Relaxed structures from a DFT study of vanadium (V, which isn't a vacancy) on Sr's site in SrTiO3 (Pm-3m)

They can include metastable forms and reference structures, such as a clean host or a free molecule. Learned potentials proposed many of the starting structures, and made any amorphous part.

A periodic cell (O36Sr11Ti12V, charge +1, atomic moments summing to 1.9 μB), relaxed in r2SCAN with forces of up to 0.15 eV/Å left:
60
Lattice="3.9067 7.8133 3.9067 3.9067 3.9067 -7.8133 -3.9067 7.8133 -3.9067" pbc="T T T"
O 1.571 11.71 -9.906
Ti 1.95 9.77 -9.764
O 2.4 5.734 -7.827
Sr 0.003 7.857 -7.815
Sr 3.926 7.895 -7.792
O -1.804 9.823 -7.849
O 1.828 9.818 -7.823
O 2.111 13.657 -7.822
Sr 0.009 11.733 -7.73
V 3.915 4.599 -7.092
O 2.331 3.9 -6.017
O 3.889 9.667 -5.954
O -0.008 13.574 -5.966
O 3.918 17.332 -5.964
O -1.786 7.79 -5.945
O 1.821 7.795 -5.911
Ti -1.979 9.746 -5.868
O 2.049 11.72 -5.861
O 5.715 11.707 -5.9
O 1.83 15.615 -5.852
Ti 1.876 5.925 -5.788
Ti 1.97 9.808 -5.835
Ti 5.903 9.835 -5.794
Ti 2.009 13.698 -5.789
O 3.909 5.976 -5.684
O -0.048 9.873 -5.68
O 3.942 13.772 -5.68
Sr 0 3.901 -3.867
O -1.786 5.785 -3.933
O 1.816 5.814 -3.925
Sr -0.038 7.818 -3.903
Sr 3.918 7.828 -3.868
O -2.387 9.612 -3.927
O 5.727 9.678 -3.926
O 2.069 9.751 -3.918
Sr 3.943 11.7 -3.914
Sr 0.032 11.759 -3.901
O 1.84 13.652 -3.917
O -0.048 9.601 -2.137
O 3.956 13.497 -2.136
O 2.088 7.82 -1.978
Ti 5.948 9.765 -1.967
O -1.845 11.699 -2.026
O 1.814 11.701 -1.985
O -1.815 3.883 -1.908
O 1.819 3.899 -1.904
Ti 1.98 5.876 -1.897
O -0.039 6.049 -1.852
Ti -1.87 9.847 -1.872
Ti 2.019 9.791 -1.945
O 3.934 9.934 -1.858
Ti 1.9 13.707 -1.901
O 0.004 13.752 -1.885
O 2.036 5.875 -0.008
Sr 0.043 7.822 0.035
Sr 3.927 7.796 -0.007
O 1.8 9.77 -0.023
Sr 0.048 11.733 0.008
O 3.91 9.674 1.648
Ti 2.042 9.751 1.949

A periodic cell (O36Sr11Ti12V, charge +2, atomic moments summing to 0.9 μB), relaxed in r2SCAN:
60
Lattice="3.9067 7.8133 3.9067 3.9067 3.9067 -7.8133 -3.9067 7.8133 -3.9067" pbc="T T T"
Ti 1.941 9.759 -9.75
O 1.515 11.737 -9.845
Ti 2.083 13.754 -9.634
O -1.798 9.879 -7.85
O 2.408 5.799 -7.803
Sr 0.011 7.847 -7.82
O 1.834 9.794 -7.816
O 2.139 13.704 -7.812
Sr 0.017 11.727 -7.705
V 3.928 4.693 -7.025
O 2.476 3.897 -6.141
O -1.787 7.786 -5.986
O -0.009 13.577 -5.963
O 1.787 7.798 -5.862
O 3.886 9.664 -5.94
Ti -1.981 9.769 -5.938
O 2.042 11.727 -5.889
O 5.728 11.703 -5.859
O 3.919 17.281 -5.931
Ti 1.831 5.959 -5.792
Ti 1.971 9.818 -5.822
Ti 5.9 9.828 -5.799
Ti 2.02 13.679 -5.761
O 1.821 15.623 -5.81
O 3.911 5.994 -5.705
O -0.06 9.872 -5.667
O 3.942 13.769 -5.671
Sr -0.029 3.915 -3.864
O 1.835 5.743 -3.946
O -1.811 5.829 -3.932
Sr -0.055 7.822 -3.903
Sr 3.911 7.831 -3.86
O -2.502 9.494 -3.944
O 5.744 9.621 -3.928
O 2.07 9.782 -3.919
Sr 3.94 11.684 -3.926
Sr 0.036 11.769 -3.901
O 1.851 13.623 -3.914
O -0.046 9.594 -2.152
O -1.855 11.676 -2.086
O 3.953 13.469 -2.131
O 2.087 7.815 -2.016
Ti 5.96 9.702 -1.991
O 1.815 11.694 -1.954
O -1.808 3.89 -1.93
O 1.812 3.884 -1.858
Ti 1.987 5.893 -1.897
O -0.045 6.059 -1.874
Ti 2.041 9.809 -1.943
O 3.952 9.958 -1.866
O -0.005 13.732 -1.909
Ti 1.883 13.726 -1.893
Sr 0.018 4.019 0.006
O 2.018 5.909 -0.013
Sr 0.055 7.804 0.049
Sr 3.914 7.782 -0.014
O 1.792 9.739 -0.025
Sr 0.086 11.735 0.017
O 3.9 9.677 1.613
Ti 2.056 9.748 1.946

A periodic cell (O78Sr25Ti26V, charge +3), relaxed in r2SCAN:
130
Lattice="11.72 3.9067 0 0 11.72 -3.9067 3.9067 0 11.72" pbc="T T T"
O 1.406 11.633 -2.567
O 3.788 9.925 -2.15
O 9.722 11.768 -2.205
O 7.855 13.72 -2.197
Ti 9.738 9.706 -1.977
Ti 5.851 9.764 -1.998
O 7.761 9.755 -1.897
O 5.898 11.723 -1.874
Ti 9.815 13.658 -1.867
Ti 1.964 9.622 -1.777
O 2.027 7.8 -1.726
O 11.738 13.546 -1.683
O 2.018 2.233 -0.02
Sr 3.952 3.938 0.002
Sr 7.825 3.954 -0.013
O 1.876 5.649 -0.011
O 9.68 5.798 -0.03
O 5.883 5.932 -0.006
Sr 3.969 7.729 0.034
Sr 7.805 7.771 -0.032
Sr 11.642 7.795 -0.011
O 5.684 9.667 -0.02
O 9.791 9.901 -0.036
O 2.113 10.03 -0.002
Sr 11.664 11.633 0.043
Sr 7.807 11.694 -0.018
Sr 3.984 11.776 0.01
O 9.613 13.551 -0.035
O 1.94 7.814 1.741
O 9.69 7.832 1.834
O 7.777 9.772 1.811
O 5.856 11.714 1.791
O 11.72 13.655 1.791
Ti 5.9 1.946 1.942
Ti 1.927 2.083 1.933
O 5.795 3.882 1.853
Ti 9.824 5.783 1.89
Ti 1.942 5.899 1.931
O 3.878 5.865 1.905
Ti 9.729 9.717 1.917
Ti 5.85 9.753 1.877
O 3.851 1.812 1.985
Ti 5.891 5.825 1.95
O 7.788 5.825 1.975
O 11.693 6.011 1.961
O 11.692 9.734 1.997
Ti 1.949 9.79 1.961
O 9.761 11.725 2.026
Ti 9.786 13.654 1.988
O 9.757 3.916 2.114
O 5.848 7.814 2.071
O 3.884 9.757 2.103
O 1.993 3.9 2.165
O 1.903 1.666 3.84
Sr 3.897 7.719 3.838
Sr 7.862 7.724 3.806
O 5.968 2.055 3.89
Sr 3.943 3.879 3.896
Sr 7.831 3.896 3.904
Sr 11.69 3.924 3.912
O 5.811 5.704 3.911
O 9.764 5.966 3.898
Sr 11.668 7.815 3.893
O 9.619 9.697 3.901
O 5.999 9.998 3.885
O 13.668 9.971 3.896
Sr 3.889 11.732 3.879
Sr 7.885 11.734 3.859
Sr 11.668 11.666 3.89
O 13.492 13.489 3.905
O 9.903 13.746 3.911
O 5.968 7.8 5.644
O 13.686 7.806 5.634
O 3.912 9.625 5.562
Ti 5.874 9.609 5.656
Ti 13.711 13.663 5.747
O 3.906 1.937 5.788
O 9.793 3.899 5.755
O 7.791 5.78 5.83
Ti 9.749 5.847 5.811
Ti 13.662 5.857 5.84
O 11.675 9.716 5.785
Ti 13.642 9.748 5.82
Ti 9.74 9.756 5.841
O 9.827 11.726 5.777
Ti 5.875 1.901 5.895
Ti 5.863 5.771 5.856
O 3.885 5.889 5.872
O 11.701 5.908 5.852
O 9.639 7.835 5.926
Ti 9.801 13.662 5.897
O 7.818 1.975 5.96
O 5.816 3.882 6.04
O 13.635 3.887 6.033
O 7.703 9.952 6.023
O 13.615 11.757 6.085
O 11.776 13.723 6.105
O 5.308 11.635 6.441
O 5.802 1.674 7.85
Sr 3.845 3.879 7.782
Sr 7.864 3.892 7.804
Sr 11.697 3.951 7.797
O 9.717 5.792 7.798
O 5.87 6.046 7.809
O 13.671 6.009 7.759
Sr 3.797 7.618 7.794
Sr 7.831 7.772 7.788
Sr 11.696 7.778 7.797
O 5.495 9.455 7.803
O 13.596 9.607 7.78
O 9.798 9.838 7.807
V 4.484 10.885 7.799
Sr 11.668 11.668 7.801
Sr 7.855 11.796 7.806
O 9.647 13.598 7.803
O 14.503 14.204 7.792
O 5.887 3.891 9.533
O 13.655 3.914 9.527
O 7.757 1.805 9.698
O 3.876 2.096 9.716
Ti 9.776 5.85 9.737
O 3.892 5.86 9.709
O 11.687 5.862 9.707
O 9.666 7.825 9.681
Ti 5.825 2.057 9.794
O 9.713 3.886 9.822
Ti 5.869 5.821 9.756
O 7.783 5.831 9.796
Ti 13.715 5.799 9.765
O 13.614 7.833 9.857

A periodic cell (O78Sr25Ti26V, charge +1, atomic moments summing to 1.8 μB), relaxed in r2SCAN:
130
Lattice="11.72 3.9067 0 0 11.72 -3.9067 3.9067 0 11.72" pbc="T T T"
O 7.86 9.586 -1.987
Ti 1.921 9.779 -1.993
Ti 9.766 9.805 -1.962
O 6.082 11.728 -1.966
O 9.623 11.759 -1.979
Ti 9.778 13.702 -1.955
O 7.884 13.898 -1.965
O 2.171 7.796 -1.933
O 5.722 7.812 -1.928
Ti 5.848 9.768 -1.938
O 3.967 9.928 -1.894
O 11.74 9.961 -1.934
O 1.889 11.723 -1.899
O 11.782 13.442 -1.912
O 2.103 2.014 0.03
Sr 3.902 3.901 0.02
Sr 7.708 3.907 0.009
O 9.83 5.754 -0.024
O 1.985 5.851 0.008
O 5.907 5.857 -0.006
Sr 3.911 7.824 -0.011
Sr 7.796 7.846 0.005
Sr 11.737 7.799 0.016
O 1.974 9.759 0.018
O 5.948 9.784 0.013
O 9.754 9.768 -0.011
Sr 3.922 11.719 0.006
Sr 7.819 11.736 0.028
Sr 11.756 11.716 0.014
O 9.798 13.824 -0.031
O 10.209 3.913 1.634
Ti 1.918 1.914 1.916
O 7.877 5.669 1.949
Ti 9.792 5.863 1.949
O 3.945 6.016 1.948
O 9.655 7.787 1.918
O 3.939 9.636 1.912
O 11.739 9.636 1.934
Ti 1.976 9.753 1.901
Ti 9.778 9.785 1.945
O 9.907 11.738 1.876
O 3.968 1.815 2.009
Ti 5.85 1.951 1.978
O 2.147 3.928 1.985
O 5.75 3.916 1.963
Ti 1.972 5.828 1.951
Ti 5.874 5.861 1.957
O 11.783 6.09 1.986
O 1.845 7.824 1.984
O 6.044 7.814 1.962
Ti 5.869 9.777 1.973
O 7.834 9.89 2.022
O 2.106 11.726 1.956
O 5.765 11.725 1.969
O 7.832 13.561 1.994
Ti 9.782 13.703 1.974
O 11.746 13.811 1.981
O 5.934 1.949 3.918
O 1.97 1.971 3.926
Sr 3.924 3.895 3.897
Sr 11.755 3.905 3.869
O 9.815 5.72 3.87
O 1.965 5.875 3.918
O 5.896 5.88 3.905
Sr 3.924 7.782 3.859
Sr 7.816 7.835 3.91
Sr 11.751 7.83 3.901
O 5.764 9.777 3.949
O 9.827 9.8 3.885
Sr 3.916 11.723 3.901
Sr 7.827 11.728 3.902
Sr 11.706 11.693 3.872
O 9.811 13.633 3.903
O 13.792 13.713 3.936
Sr 7.782 3.919 3.961
O 3.932 2.093 5.82
O 3.93 5.708 5.84
Ti 13.691 5.842 5.811
O 7.829 6.036 5.837
O 9.948 7.805 5.778
O 7.839 9.585 5.815
O 11.759 13.471 5.844
Ti 13.62 13.599 5.802
Ti 5.862 1.965 5.887
O 6.012 3.917 5.878
O 9.644 3.919 5.931
O 11.748 5.729 5.901
Ti 5.851 5.906 5.862
Ti 9.776 5.868 5.867
O 13.552 7.823 5.894
O 5.646 7.857 5.868
Ti 13.677 9.743 5.856
Ti 5.828 9.848 5.91
Ti 9.734 9.777 5.855
O 11.758 9.945 5.877
O 6.208 11.73 5.851
O 9.617 11.719 5.878
O 13.931 11.753 5.884
Ti 9.715 13.681 5.863
O 3.923 10.25 6.125
Sr 7.787 3.91 7.821
Sr 11.721 3.909 7.794
Sr 3.937 3.951 7.76
O 13.8 5.837 7.843
O 5.882 5.87 7.816
O 9.769 5.91 7.807
Sr 7.814 7.824 7.815
Sr 11.689 7.849 7.77
Sr 3.921 7.851 7.83
O 6.013 9.719 7.842
O 9.776 9.737 7.803
O 13.722 9.782 7.819
Sr 11.689 11.706 7.811
O 13.743 13.791 7.792
O 5.775 1.946 7.854
Sr 7.813 11.721 7.857
O 7.844 2.152 9.735
O 9.982 3.914 9.728
Ti 13.627 5.947 9.707
O 11.759 6.073 9.732
Ti 5.813 1.898 9.823
O 5.635 3.874 9.769
O 7.835 5.659 9.774
Ti 5.841 5.867 9.774
Ti 9.735 5.864 9.761
O 13.94 7.8 9.781
O 13.454 3.914 9.865
O 3.922 1.485 10.031
V 14.757 3.907 11.345
O 9.795 1.971 11.714

A periodic cell (O78Sr25Ti26V, atomic moments summing to 2.7 μB), relaxed in r2SCAN:
130
Lattice="11.72 3.9067 0 0 11.72 -3.9067 3.9067 0 11.72" pbc="T T T"
O 7.794 9.64 -2.026
Ti 1.906 9.786 -1.959
O 1.615 11.71 -2.041
O 6.013 11.734 -1.961
O 11.707 13.395 -1.998
Ti 9.818 13.689 -1.974
O 2.104 7.809 -1.938
O 5.719 7.822 -1.942
Ti 5.841 9.792 -1.939
Ti 9.752 9.787 -1.942
O 11.709 9.89 -1.859
O 3.876 9.961 -1.881
O 9.589 11.713 -1.945
O 7.814 13.87 -1.85
O 1.619 1.865 -0.01
Sr 3.919 3.93 -0.01
Sr 7.841 3.886 -0.024
O 10.068 5.775 -0.005
O 2.044 5.858 0.009
O 5.719 5.855 0.007
Sr 3.892 7.836 0.005
Sr 7.782 7.861 -0.005
Sr 11.714 7.876 0.005
O 1.864 9.799 -0.006
O 5.914 9.777 -0.003
O 9.68 9.772 0.009
Sr 7.808 11.731 -0.002
Sr 11.712 11.735 0.01
O 9.848 13.705 -0.005
Sr 3.925 11.713 0.05
V 11.707 4.597 0.691
O 3.87 1.77 1.786
O 7.825 5.671 1.79
O 7.803 13.57 1.825
O 2.105 3.893 1.928
O 10.078 3.896 1.867
O 1.818 7.805 1.934
O 6.005 7.801 1.938
O 9.598 7.797 1.934
O 3.898 9.644 1.88
O 11.714 9.626 1.88
O 9.877 11.718 1.95
Ti 2.016 2.002 2.019
Ti 5.897 1.966 1.96
O 5.678 3.904 1.961
Ti 1.939 5.891 1.964
Ti 5.824 5.861 1.965
Ti 9.691 5.914 2.021
Ti 1.942 9.781 1.979
Ti 5.854 9.767 1.988
Ti 9.753 9.801 1.963
O 7.809 9.89 2.025
O 2.036 11.715 1.976
O 5.744 11.713 1.969
Ti 9.748 13.691 1.955
O 11.702 13.771 2.048
O 3.903 6.002 2.07
O 11.707 6.021 2.111
O 2.096 1.912 3.896
O 5.719 1.942 3.897
Sr 3.915 3.924 3.949
O 9.602 5.819 3.901
O 5.988 5.853 3.901
Sr 3.894 7.839 3.94
Sr 11.71 7.848 3.949
O 5.78 9.734 3.899
O 13.573 9.748 3.898
O 9.838 9.756 3.901
Sr 3.9 11.696 3.93
Sr 7.797 11.727 3.919
Sr 11.715 11.739 3.928
O 13.739 13.643 3.898
O 9.62 13.661 3.913
Sr 7.782 3.903 3.958
Sr 11.717 3.908 3.965
Sr 7.769 7.848 3.954
O 11.706 5.776 5.71
O 5.933 3.899 5.846
O 3.902 5.781 5.761
O 9.833 7.801 5.841
O 13.587 7.801 5.835
O 7.807 9.683 5.782
O 5.955 11.706 5.794
O 11.696 13.587 5.756
Ti 5.845 1.96 5.895
O 9.668 3.906 5.889
Ti 5.857 5.886 5.876
Ti 9.762 5.869 5.905
Ti 13.662 5.877 5.92
O 5.784 7.796 5.85
O 3.89 9.787 5.896
Ti 5.809 9.815 5.917
Ti 9.734 9.772 5.873
O 11.708 9.826 5.943
Ti 13.658 9.792 5.867
O 9.67 11.715 5.865
O 13.727 11.7 5.851
Ti 9.755 13.679 5.874
Ti 13.683 13.718 5.897
O 3.893 2.033 6.006
O 7.812 5.928 6
O 6.012 1.968 7.808
Sr 3.904 3.934 7.83
Sr 7.795 3.901 7.839
Sr 11.706 3.899 7.834
O 5.746 5.85 7.822
O 9.912 5.88 7.824
O 13.481 5.877 7.808
Sr 3.899 7.817 7.798
Sr 7.804 7.82 7.829
Sr 11.719 7.833 7.837
O 5.961 9.702 7.807
O 13.752 9.747 7.816
O 9.67 9.757 7.815
Sr 7.778 11.702 7.791
Sr 11.709 11.715 7.802
O 13.53 13.611 7.805
O 9.881 13.688 7.815
O 3.889 1.908 9.486
O 13.541 3.897 9.702
O 7.811 5.747 9.658
Ti 5.809 1.945 9.792
O 5.753 3.898 9.804
O 9.844 3.909 9.759
Ti 5.869 5.88 9.778
Ti 9.779 5.873 9.8
Ti 13.721 5.856 9.8
O 13.761 7.806 9.804
O 7.774 2.03 9.945
O 11.723 5.957 9.953

A periodic cell (O78Sr25Ti26V, charge +2, atomic moments summing to 0.9 μB), relaxed in r2SCAN:
130
Lattice="11.72 3.9067 0 0 11.72 -3.9067 3.9067 0 11.72" pbc="T T T"
O 7.846 9.639 -2.055
O 11.767 13.479 -2.053
Ti 1.912 9.766 -2.01
O 6.012 11.71 -1.952
O 9.664 11.732 -1.991
O 2.109 7.788 -1.925
O 5.791 7.795 -1.934
Ti 5.831 9.754 -1.923
Ti 9.752 9.763 -1.946
O 11.731 9.869 -1.851
O 1.94 11.704 -1.877
Ti 9.749 13.629 -1.863
O 3.957 9.849 -1.8
O 7.865 13.821 -1.811
O 1.917 1.99 0.013
Sr 3.87 3.896 0.031
Sr 7.617 3.902 0.029
O 10.153 5.546 -0.044
O 5.775 5.836 0.008
O 2.058 5.85 0.025
Sr 3.902 7.799 -0.009
Sr 11.751 7.773 0.016
Sr 7.769 7.851 0.011
O 1.85 9.739 0.032
O 6.007 9.763 0.024
O 9.663 9.797 0
Sr 3.914 11.703 0.007
Sr 7.785 11.702 0.033
Sr 11.756 11.693 0.011
O 9.931 13.753 -0.011
O 10.143 3.842 1.673
O 7.889 5.697 1.801
O 9.7 7.739 1.822
O 3.926 9.652 1.828
O 7.841 13.571 1.819
Ti 1.906 1.891 1.911
O 3.948 1.854 1.864
Ti 1.963 9.732 1.898
O 11.729 9.656 1.871
Ti 9.768 9.768 1.941
O 9.868 11.706 1.922
Ti 5.829 1.935 1.993
O 2.085 3.908 1.991
O 5.789 3.898 1.966
Ti 1.966 5.812 1.964
Ti 9.801 5.845 1.952
Ti 5.859 5.852 1.967
O 1.873 7.808 2.007
O 5.99 7.796 1.973
Ti 5.845 9.761 1.986
O 2.069 11.707 1.977
O 5.796 11.705 1.979
Ti 9.768 13.686 2.005
O 3.932 5.943 2.053
O 11.78 6.008 2.138
O 7.82 9.813 2.108
O 11.742 13.749 2.121
O 9.691 5.729 3.849
Sr 11.681 11.639 3.838
O 5.768 1.932 3.918
O 2.106 1.95 3.94
Sr 3.924 3.868 3.901
Sr 11.756 3.903 3.869
O 5.99 5.875 3.907
Sr 3.925 7.756 3.868
Sr 7.849 7.788 3.893
Sr 11.763 7.81 3.917
O 9.882 9.719 3.887
O 13.594 9.781 3.942
Sr 3.931 11.734 3.891
Sr 7.825 11.714 3.892
O 9.648 13.64 3.901
Sr 7.772 3.904 3.969
O 5.634 9.768 3.976
O 13.94 13.705 3.978
O 7.804 9.586 5.726
O 11.737 13.447 5.678
O 3.921 5.702 5.77
O 11.731 5.737 5.756
Ti 13.694 5.816 5.817
O 9.915 7.795 5.811
O 6.137 11.732 5.822
O 9.616 11.687 5.847
Ti 13.542 13.547 5.768
Ti 5.877 1.958 5.903
O 5.986 3.913 5.861
O 9.668 3.903 5.907
Ti 5.862 5.887 5.876
Ti 9.788 5.853 5.878
O 7.823 6.01 5.931
O 13.559 7.806 5.895
O 5.613 7.86 5.884
Ti 13.713 9.703 5.872
Ti 5.965 9.805 5.908
Ti 9.813 9.764 5.867
O 13.94 11.749 5.947
Ti 9.681 13.659 5.88
O 3.923 2.048 6.002
O 11.74 9.92 5.956
O 3.902 10.396 6.506
O 6.024 1.96 7.811
Sr 3.948 3.905 7.826
Sr 7.79 3.899 7.843
Sr 11.702 3.911 7.791
O 5.796 5.864 7.816
O 9.893 5.873 7.813
Sr 7.843 7.787 7.848
Sr 11.706 7.815 7.808
O 6.126 9.706 7.846
O 9.678 9.735 7.801
O 13.789 9.719 7.835
Sr 7.807 11.721 7.85
Sr 11.683 11.685 7.848
O 9.913 13.644 7.804
O 13.498 13.801 7.81
O 13.559 5.815 7.855
Sr 3.939 7.783 7.864
O 3.947 1.826 9.584
O 9.941 3.885 9.736
O 7.846 5.725 9.691
Ti 13.651 5.912 9.723
Ti 5.801 1.899 9.799
O 5.762 3.901 9.771
Ti 5.853 5.845 9.786
Ti 9.755 5.849 9.784
O 7.847 2.106 9.884
O 13.493 3.873 9.913
O 11.762 5.974 9.939
O 13.816 7.777 9.874
V 14.602 3.627 11.461

A periodic cell (O36Sr11Ti12V, charge +3), relaxed in r2SCAN with forces of up to 0.95 eV/Å left:
60
Lattice="3.9067 7.8133 3.9067 3.9067 3.9067 -7.8133 -3.9067 7.8133 -3.9067" pbc="T T T"
O 0.042 9.65 -9.638
Ti 1.959 9.838 -9.579
O 2.075 11.69 -9.615
O 2.127 5.749 -7.83
Sr 0.026 7.822 -7.825
O 2.061 9.652 -7.809
Sr 0.013 11.754 -7.848
O 1.857 13.795 -7.833
Sr 3.878 15.684 -7.819
O 3.924 5.694 -6.094
Ti -1.852 9.747 -5.982
O 1.965 11.715 -6.029
O 0.006 9.781 -5.873
O 5.789 11.687 -5.881
Ti 1.896 13.721 -5.906
O 3.941 13.717 -5.895
Ti 1.884 5.894 -5.765
O 1.978 7.788 -5.821
Ti 2.03 9.846 -5.782
O 3.9 9.755 -5.791
O 0.001 13.665 -5.752
O 0.009 5.844 -5.723
O 1.935 15.586 -5.743
Sr -0.044 11.73 -3.966
Sr 0.073 3.867 -3.914
O 2.155 5.816 -3.934
Sr 0.02 7.888 -3.897
Sr 3.908 7.873 -3.882
O -2.094 9.58 -3.923
O 5.867 9.598 -3.918
O 1.911 9.95 -3.891
Sr 4.04 11.703 -3.928
O 2.101 13.45 -3.938
O -0.043 5.853 -2.25
O 0.007 13.588 -2.179
Ti 1.925 13.674 -2.174
O 1.927 7.854 -2.056
O 2.087 15.556 -2.11
O 3.9 9.779 -2.024
Ti 5.951 9.831 -2.025
O 1.915 3.881 -1.901
Ti 1.917 5.887 -1.945
Ti -1.86 9.818 -1.899
O -0.005 9.834 -1.944
Ti 2.035 9.816 -1.944
O 5.819 11.674 -1.931
O 0.026 1.784 -1.757
O 1.97 11.816 -1.624
O 1.805 5.931 -0.064
V 0.047 1.08 -0.017
Sr 0.054 4.097 0.04
Sr 3.893 7.843 -0.013
Sr 0.052 7.859 0.029
O 2.058 9.659 0.007
O 5.788 9.786 0.004
O 0.284 15.135 -0.017
O 1.905 3.869 1.811
O 2.012 11.723 1.795
Ti 1.892 9.83 1.864
Ti 2.026 5.951 1.99

A periodic cell (O36Sr11Ti12V, charge +3), relaxed in r2SCAN with forces of up to 0.36 eV/Å left:
60
Lattice="3.9067 7.8133 3.9067 3.9067 3.9067 -7.8133 -3.9067 7.8133 -3.9067" pbc="T T T"
O 0.001 9.836 -9.729
Ti 2.043 13.741 -9.674
O 1.858 7.752 -9.607
Sr 0.058 11.774 -7.928
Sr 3.885 8.075 -7.804
O 1.944 9.87 -7.809
Sr 3.889 11.744 -7.808
O 1.919 13.563 -7.826
Sr 3.886 15.684 -7.787
O 3.988 5.427 -6.207
O 2.144 7.721 -6.054
Ti -1.82 9.901 -5.99
O 2.067 15.6 -5.995
O 0.009 6.038 -5.941
Ti 2.005 9.821 -5.88
O 3.892 9.89 -5.884
Ti 5.755 13.716 -5.941
Ti 1.903 5.878 -5.843
O 5.653 7.767 -5.771
O -0.049 9.458 -5.802
O 3.917 13.534 -5.76
Ti 1.892 13.749 -5.78
O 1.799 11.7 -5.733
O -2.716 7.834 -5.111
O 2.09 5.967 -3.991
O 6.186 13.241 -3.987
Sr 3.919 15.676 -3.981
Sr 0.027 7.762 -3.878
Sr 3.927 7.871 -3.899
O 1.951 9.624 -3.917
O 5.819 9.835 -3.926
O -2.141 9.956 -3.94
Sr -0.008 11.727 -3.922
Sr 3.957 11.695 -3.923
O 1.89 17.315 -3.852
O 1.907 13.915 -3.833
O 2.171 3.884 -2.161
O 2.104 11.733 -2.118
O 0.056 5.705 -2.015
Ti -1.983 5.944 -2.02
O -1.724 7.774 -2.042
O 3.886 9.631 -1.96
Ti 2.009 9.727 -2.012
Ti 5.906 9.839 -2.041
O -0.01 9.923 -2.017
O -0.026 13.398 -1.994
Ti 1.949 5.894 -1.943
O 3.918 6.007 -1.938
O 1.813 7.813 -1.871
Ti 1.877 13.536 -1.911
O 0.027 2.147 -1.762
O 5.669 11.666 -1.77
V 0.236 1.118 -0.236
O 1.97 5.724 -0.056
Sr 3.865 7.814 -0.027
O 1.964 9.886 0
Sr 3.894 11.7 0.006
O 2.031 13.432 -0.004
O 2.042 7.768 1.725
Ti 2.01 5.934 1.966

A periodic cell (O36Sr11Ti12V, charge +3), relaxed in r2SCAN with forces of up to 0.11 eV/Å left:
60
Lattice="3.9067 7.8133 3.9067 3.9067 3.9067 -7.8133 -3.9067 7.8133 -3.9067" pbc="T T T"
Ti 1.892 9.817 -9.656
O 0.025 9.856 -9.391
O 1.839 5.951 -7.757
Sr 0.045 7.822 -7.82
Sr 3.856 7.792 -7.795
O 2.136 9.776 -7.767
Sr 0.003 11.761 -7.763
Sr 3.879 11.753 -7.827
O 1.919 13.657 -7.765
Sr 3.903 15.492 -7.765
Ti 2.071 5.804 -5.894
O 3.942 5.814 -5.857
O -0.026 9.585 -5.908
Ti 5.692 9.668 -5.948
O 3.984 13.474 -5.895
Ti 1.945 13.627 -5.893
O 2.104 15.662 -5.899
O 5.731 15.659 -5.907
O 2.123 7.861 -5.8
Ti 1.874 9.723 -5.806
Ti -2.042 9.839 -5.795
O 1.831 11.728 -5.797
O 1.819 3.945 -5.745
O 5.758 7.865 -5.729
O -0.006 6.084 -5.634
O 3.954 9.978 -5.626
Sr 0.042 3.879 -3.873
O 2.077 5.893 -3.863
Sr 3.889 7.759 -3.859
O 1.858 9.806 -3.857
O -1.823 9.876 -3.856
O 6.442 9.99 -3.865
Sr 0.011 11.684 -3.942
Sr 3.993 11.727 -3.864
Sr 0.008 7.87 -3.835
O 2.113 13.771 -3.829
O -0.023 5.774 -2.117
O 3.981 9.688 -2.105
O 0.01 13.511 -2.107
Ti 1.914 5.863 -2.021
Ti -1.965 9.699 -1.987
Ti 2.153 13.595 -2.013
O 0.013 2.277 -1.861
O 2.102 3.924 -1.931
O -1.79 7.829 -1.895
O 1.886 7.824 -1.926
Ti 1.965 9.728 -1.946
O 3.934 5.963 -1.812
Ti 5.927 9.764 -1.842
O 0.04 9.885 -1.843
O 2.124 11.772 -1.843
O 1.417 15.626 -1.704
V 0.003 14.725 -0.867
Sr 3.919 7.841 -0.11
O 2.085 9.7 0.05
O 1.394 13.849 0.014
O 1.796 5.904 0.053
O 5.735 9.695 0.071
Ti 1.993 9.844 1.976
O 2.53 7.809 2.168

A periodic cell (O36Sr11Ti12V, charge +1, atomic moments summing to 1.9 μB), relaxed in r2SCAN with forces of up to 0.12 eV/Å left:
60
Lattice="3.9067 7.8133 3.9067 3.9067 3.9067 -7.8133 -3.9067 7.8133 -3.9067" pbc="T T T"
Ti 2.009 13.743 -9.691
O -0.07 9.733 -9.543
O 2.094 9.825 -7.859
Sr 3.901 7.823 -7.797
Sr 0.017 11.717 -7.839
Sr 3.925 11.727 -7.775
O 1.686 13.656 -7.842
Sr 3.93 15.688 -7.759
O 3.883 5.562 -6.343
O 3.835 13.68 -6.051
O -0.036 9.706 -6.049
Ti 2.006 5.803 -5.899
O 2.025 7.79 -5.893
O 5.685 7.784 -5.904
Ti -1.913 9.806 -5.933
O 1.868 11.731 -5.854
O 5.765 11.706 -5.903
O 1.884 15.618 -5.872
Ti 1.996 9.779 -5.82
Ti 5.908 13.614 -5.774
Ti 1.969 13.694 -5.837
O 3.853 9.813 -5.72
O -0.075 5.923 -5.645
O 2.173 5.862 -3.974
Sr 0.024 3.899 -3.921
Sr 0.126 7.812 -3.92
Sr 3.898 7.857 -3.86
O -1.751 9.671 -3.908
O 5.935 9.713 -3.916
O 1.771 9.803 -3.901
Sr 0.005 11.715 -3.914
Sr 3.899 11.708 -3.893
O 2.066 13.72 -3.869
O 5.513 13.701 -3.92
Sr 3.908 15.623 -3.916
V -3.027 8.138 -3.842
O -0.049 5.856 -2.219
O -0.089 13.571 -2.183
O -2 7.836 -2.071
O 3.847 9.754 -2.105
O 1.897 3.884 -1.957
O 1.874 7.825 -1.973
Ti 5.903 9.79 -1.994
Ti -1.928 5.845 -1.937
Ti 1.97 5.879 -1.922
Ti 1.998 9.774 -1.876
O 5.694 11.694 -1.912
Ti 1.956 13.678 -1.928
O 3.846 5.867 -1.781
O 1.939 11.764 -1.825
O 1.772 15.651 -1.815
O -0.04 9.838 -1.736
O -0.04 1.845 -1.575
O 1.72 5.861 -0.041
Sr 3.906 7.787 0.031
O 2.137 9.727 0.03
O 5.618 9.719 0.029
O 1.518 13.955 0.01
O 1.943 11.734 1.874
Ti 1.991 5.899 1.985
